{"compound": "P₂SiZn", "space_group": "Pna2₁", "method": "HSE06 hybrid DFT", "calculated direct band gap [eV]": 2.242, "experiment": "P2SiZn (I-42d): smallest direct gap = 3.03 eV (80 K, thermoreflection)"}
{"compound": "GeP₂Zn", "space_group": "P4̄m2", "system": "+2% biaxial strain in the (001) plane", "method": "HSE06 hybrid DFT", "calculated direct band gap [eV]": 1.011, "experiment": "unstrained GeP2Zn (I-42d): smallest direct gap = 2.34 eV (300 K, reflectance spectra)"}
{"compound": "NaCl-type MgSe", "system": "at 4.5 GPa", "method": "TASK", "calculated direct band gap [eV]": 5.566, "experiment": "MgSe (zinc blende, F-43m) at ambient pressure: band gap = 4.05 eV (300 K)"}
{"compound": "AlPS₂Se₂", "space_group": "P1", "method": "r2SCAN meta-GGA", "calculated direct band gap [eV]": 2.427}
{"compound": "Sr2CN2Cl2", "space_group": "C2/m", "method": "HSE06 hybrid DFT", "calculated direct band gap [eV]": 5.934}
{"compound": "ordered Mg₀.₆Zn₀.₄O", "space_group": "R3̄m", "method": "LMBJ", "calculated direct band gap [eV]": 5.006}
{"compound": "ordered Mg₀.₅Cd₀.₅S₀.₅Se₀.₅", "space_group": "Pmm2", "method": "vdW-DF3-opt1", "calculated direct band gap [eV]": 1.632}
{"compound": "CsS₂Sc", "space_group": "R3̄m", "method": "DD-PBE0", "calculated direct band gap [eV]": 3.715}
{"compound": "SrAl2O4", "space_group": "C2", "system": "-0.75% biaxial strain in the (010) plane", "method": "DD-r2SCANH", "calculated direct band gap [eV]": 8.145, "experiment": "unstrained SrAl2O4 (P21): band gap = 6.5 eV"}
{"compound": "Hg₂I₂P", "space_group": "P1̄", "method": "DD-PBE0", "calculated direct band gap [eV]": 2.374}
{"compound": "InN₄Sc₂Y", "space_group": "P4/mmm", "system": "+2% biaxial strain in the (001) plane", "method": "mBJ", "calculated direct band gap [eV]": 1.308}
{"compound": "HgLiPtTa", "space_group": "F4̄3m", "method": "r2SCAN meta-GGA", "calculated direct band gap [eV]": 1.442}
{"compound": "KNa2CdH5", "space_group": "Immm", "system": "on the lattice of KNa2MgH5", "method": "HSE06 hybrid DFT", "calculated direct band gap [eV]": 3.022}
{"compound": "ordered Cd₀.₂₅Zn₀.₇₅Te", "space_group": "R3m", "system": "+4.5% uniaxial strain along [11-20]", "method": "evGW0@r2SCAN", "calculated direct band gap [eV]": 2.095}
{"compound": "CdMg₂O₆Zn₃", "space_group": "P3m1", "system": "-1.6% biaxial strain in the (10-10) plane", "method": "HSE06 hybrid DFT", "calculated direct band gap [eV]": 3.060}
{"compound": "Ca₆S₂Se₃", "space_group": "C2/m", "method": "DFT-LDA", "remark": "doubtful: the gap is so narrow that the bands may be crossed or inverted", "calculated direct band gap [eV]": 0.230}